According to PBEsol, Cs2PdTe2 (Immm, orthorhombic) (remark: doubtful) has an orientationally averaged electronic relative permittivity εr,∞ of 7.500 and a polarization-averaged long-wavelength refractive index of 2.739. According to PBEsol, Ta3Mo3Al2C4 (P-3m1) has a DOS within ~0.4 eV of EF of 0.463 states/eV per atom, a Hill shear modulus of 141.9 GPa, an aggregate Young's modulus Y (VRH) of 354.3 GPa, an elastic stiffness constant C11 of 419.1 GPa, an elastic stiffness constant C12 of 144.2 GPa and an elastic stiffness constant C13 of 152.1 GPa. At the LDA level, MgPb3Se3Te (R3m, rhombohedral) shows a hole effective mass (harmonic mean over directions) of 0.359 m₀. At the r2SCAN level, Y2MgAl (P4/mmm) shows a bulk resistivity at room temperature of 34.2 μΩ cm. At the r2SCAN level, Br2Cl2CsOTa (C2, monoclinic) shows an electron band mass of 1.81 m₀. According to PET-MAD-S 1.6 (machine-learned potential), CuZr2 (C2/m, monoclinic) (pressurized to 7.5 GPa) has an average volume per atom of 18.1 Å^3/atom. In experiments on CuZr2 (I4/mmm) at ambient pressure, the volume is 19.33 Å³/atom (diffraction). At the r2SCAN level, ScMoN3 (Pmc21) shows an electron band mass of 0.94 m₀. According to PBEsol, BaF4Sr (P4/mmm, tetragonal) (remark: doubtful) has a static dielectric constant of 7.9. According to PBEsol, CoGe4Mn2RuY2 (C222, orthorhombic) has a magnetic moment per atom of 0.52 μ_B/atom. According to HSE06, Cd2SSe2Zn (P3m1, trigonal) has an average volume per atom of 25.8 Å^3/atom. According to r2SCAN, TaNb5 (Cmmm) (on the lattice of TaMo5) has a minimum optical phonon frequency ω_min at the Γ point (imaginary modes negative) of 142.9 1/cm. According to M05-2X, Hg2PbSeTe3Zn (Pmm2, orthorhombic) has a theoretical band gap of 2.49 eV. According to WC, MgAuSb (F-43m) has a theoretical band gap of 0.00 eV. According to r2SCAN0, BiO4Sc (P2/c, monoclinic) has a theoretical band gap of 3.60 eV. According to LDA, AlBN2 (R3m, rhombohedral) has a theoretical lowest direct bandgap of 3.804 eV. At the MACE-MPA-0 (machine-learned potential) level, HgMn4SeTe4 (I-4, tetragonal) (remark: not the ground state) shows a minimum optical phonon frequency ω_min at the Γ point (imaginary modes negative) of 42.66 1/cm. According to r2SCAN, chromium diarsenide (CrAs2) (P-6m2, hexagonal) (remark: without LO-TO splitting) has a maximum zone-center phonon frequency (no LO-TO splitting) of 346 1/cm. At the r2SCAN level, SeSr2Te (R-3m, rhombohedral) shows an orientationally averaged electronic relative permittivity εr,∞ of 5.056, a polarization-averaged long-wavelength refractive index of 2.248 and a birefringence n∥ − n⊥ relative to the optic axis of -0.007. According to SevenNet-0 (machine-learned potential), BaSbO3 (R-3) (-1.5% biaxial strain in the (11-20) plane) has an average volume per atom of 15.5 Å^3/atom. According to HSE06+D3(BJ), AsF6NS2 (C2/m, monoclinic) (pressurized to 1 GPa) has a theoretical lowest direct bandgap of 3.346 eV. At the PBEsol level, PSeTa (Immm, orthorhombic) shows an average volume per atom of 17.0 Å^3/atom. At the PBEsol level, AsBa4BrCl4 (Cm, monoclinic) (remark: doubtful) shows an electron band mass of 0.49 m₀. At the PET-MAD-S 1.6 (machine-learned potential) level, MoN3Ta2 (R32, rhombohedral) shows an average volume per atom of 10.5 Å^3/atom. According to HISS, ScZnZr (P4/nmm, tetragonal) (lattice fixed to that of ScZrAl) has a theoretical band gap of 0.00 eV. According to LDA, InTiZr4 (P4/mmm, tetragonal) has a DOS within ~0.2 eV of EF of 1.095 states/eV per atom. According to LDA, Si5Sn (I-4m2, tetragonal) (remark: doubtful: it includes the strain energy of another functional's geometry) has an E_form of 0.09 eV per atom. According to r2SCAN, Au2CdMg5Pt4 (I4/mmm, tetragonal) (pressurized to 15 GPa) has a lattice parameter a of 4.164 Å, a unit-cell parameter c of 20.59 Å, a ρ_calc of 13.10 g/cm³, a mean nearest-neighbour distance of 2.664 Å, a min. Pt–1NN distance of 2.630 Å and a maximum first-shell bond length around platinum of 2.944 Å. At the PBEsol level, AgBa4Cu3Mg4 (I4mm, tetragonal) shows a bulk modulus B of 20 GPa. At the optB88-vdW+SOC level, AlCr2Fe (Pmmm, orthorhombic) (remark: doubtful: the run may have ended in a false, metastable or unconverged electronic or spin state) shows a DOS within ~0.2 eV of EF of 1.075 states/eV per atom and a largest single-site spin moment (m_max) of 0.001 μB. At the PET-OMat-S (machine-learned potential) level, Co3MoN4 (Pmn21) shows an average volume per atom of 10.2 Å^3/atom. At the r2SCAN level, In3AlN3As (Pmm2) shows an average volume per atom of 16.9 Å^3/atom. According to r2SCAN, Hf3Ru3BP2 (P-62m) has a ρ_calc of 11.78 g/cm³, a mean nearest-neighbour distance of 2.461 Å, a lattice parameter a of 6.444 Å, a unit-cell parameter c of 3.573 Å and an avg. NN distance at the Hf site (11 neighbors) of 2.778 Å.